According to GGA-PBEsol, a manganese-for-iron substitution in calcite-type FeBO<sub>3</sub> (substituted fraction x = 1/8) has a total spin magnetic moment of the cell of 1.004 μ_B and a maximum atom-resolved spin moment of 3.821 μ_B.
At the rev-vdW-DF2 level, TaNbS<sub>2</sub>Se<sub>2</sub> [Cm, #8] shows a heat of formation of -1.0 eV per atom.
According to r2SCAN+SOC, a neutral Ge vacancy in GeSb2Te4 [R-3m] (28-atom cell, from the pure elements) (remark: doubtful: it includes the strain energy of another functional's geometry) has a formation energy of 0.3 eV.
At the r²SCAN level, Ge<sub>2</sub>SnSiO<sub>8</sub> [P1, #1] shows a computed electronic band gap of 3.9 eV.
According to DFT-LDA, a phosphorus-for-oxygen substitution (site 3 of 3) in TiSi<sub>2</sub>O<sub>6</sub> [C2, #5] (substituted fraction x = 1/24) has a total spin magnetic moment of the cell of 1 μ_B and a maximum atom-resolved spin moment of 0.868 μ_B.
At the GGA-PBEsol level, the (010) facet of Ni<sub>2</sub>GeSi [Pmc2<sub>1</sub>, #26] (11.5 Å thin film) (remark: doubtful: it includes the strain energy of another functional's geometry) shows a surface energy of 2.2 J m⁻².
According to GGA-PBE, the (100) facet of PtPdSn<sub>8</sub> [C222, #21] (6.5 Å thin film) has a surface energy of 0.4 J m⁻².
According to HSE06+D3(BJ), the (111) facet of cuprite-type Ag<sub>2</sub>O (13.6 Å thin film) has an ionization potential of 5.4 eV.
At the DFT-LDA level, a bromine-for-sulfur substitution in a sheet of WS<sub>2</sub> (substituted fraction x = 1/24) (remark: doubtful: it includes the strain energy of another functional's geometry) shows a substitution energy E<sub>sub</sub> of 1.9 eV.
At the GGA-PBE level, CuAu-ordered Ga2AsP [P-4m2] shows a calculated density of 4.582 g/cm^3, an avg. NN distance r<sub>NN</sub> of 2.420 Å, an average distance d<sub>avg</sub> from As to the 4 nearest atoms of 2.465 Å and an average distance d<sub>avg</sub> from P to the 4 nearest atoms of 2.405 Å.
According to r²SCAN, InNa<sub>3</sub>O<sub>2</sub> [Pmmm, #47] has an electronic DOS in a window of about ±0.4 eV centered on the Fermi energy of 0.233 states/eV per atom.
According to GGA-PBEsol, a neutral Ni vacancy (next to 2 Co, 2 Fe and 8 Ni) in FeCoNi6 [P4/mmm] (32-atom cell, from the pure elements) has a formation energy of 1.8 eV.
According to WC, a neutral lithium-site vacancy in MnPd<sub>2</sub>Li [Fm-3m, #225] (32-site supercell) (remark: doubtful) has a total spin magnetic moment of the cell of 35.65 μ_B.
According to r²SCAN, Ga3AsSb2 [Cmc21] has a V/N of 27 Å3/atom.
According to optB88-vdW, the neutral scandium self-interstitial in ScSb<sub>3</sub>Se<sub>4</sub>Te<sub>2</sub> [Cm, #8] (30 atoms per supercell, pure elements as reference) (remark: doubtful: it includes the strain energy of another functional's geometry) has a formation energy of -0.4 eV.
According to PET-OMat-S (machine-learned potential), AlCu [R-3m, #166] has a V/N of 14 Å3/atom. As measured, AlCu (C2/m) has a volume of 14.03 Å³/atom (diffraction).